DFT results

When scheelite-type LuVO4 (I41/a) (at 5 GPa) is calculated with hybrid DFT (HSE06), the volume is 11.0 Å³ per atom. In experiments on LuVO4 (I41/amd) at ambient pressure, the volume is 12.80 Å³/atom (298 K, diffraction).
When tin monocarbide (SnC) (Imm2, orthorhombic) (at the lattice parameters of GeC) is calculated with rMS-RPBEl, the density of states within about 0.2 eV of the Fermi level is 0.135 states/eV per atom.
We ran BEEF-vdW on In4SSeTe4 (Pm) and found that its volume is 32.4 Å³ per atom.
When zinc-blende cadmium monoxide is calculated with WC, the volume is 16.1 Å³ per atom. Measurements on CdO (Fm-3m) find a volume of 12.95 Å³/atom (diffraction).
When Mg2PtO4 (Cmmm, orthorhombic) is calculated with DFT (r2SCAN), the hole mass (harmonic mean over directions) is 1.630 m_e.
We ran DFT (r2SCAN) on ZrTaIrSi2 (F222) and found that its volume is 16.6 Å³ per atom.
We ran PBEsol+D3(BJ) on Ga4CN2O (I-42m, tetragonal) (remark: doubtful: it includes the strain energy of another functional's geometry) and found that its formation energy is -0.58 eV per atom.
We ran DFT (r2SCAN) on Rb2HOBr (P21/m) (-1% uniaxial strain along [001]) (remark: without LO-TO splitting) and found that its highest zone-center phonon is 3767 cm⁻¹.
We ran r2SCAN+D3(BJ) on Sr3Bi2O4Te2 (R-3m, rhombohedral) and found that its density is 6.962 g/cm³, its mean distance to the nearest neighbour is 2.685 Å, its lattice constant a is 3.837 Å, its lattice constant c is 56.13 Å and its mean distance from the O site to its 6 nearest neighbours is 2.635 Å.
When Mg2LaNbO6 (R3, rhombohedral) is calculated with DFT (PBEsol), the hole mass (harmonic mean over directions) is 1.629 m_e, the shear modulus (Hill average) is 60.76 GPa, the Young's modulus (Hill average) is 156.5 GPa, the elastic constant C11 is 236.3 GPa and the elastic constant C12 is 103.1 GPa.
We ran PBEsol+D3(BJ) on LaAgMg3In2 (P-4m2) and found that its density of states within about 0.4 eV of the Fermi level is 0.467 states/eV per atom and its energy of mixing from LaAgIn5 and LaAgMg5 in the P4/mmm structure is -96.63 meV/atom.
We ran hybrid DFT (HSE06) on MgMo2O4 (Fd-3m, cubic) and found that its volume is 10.9 Å³ per atom.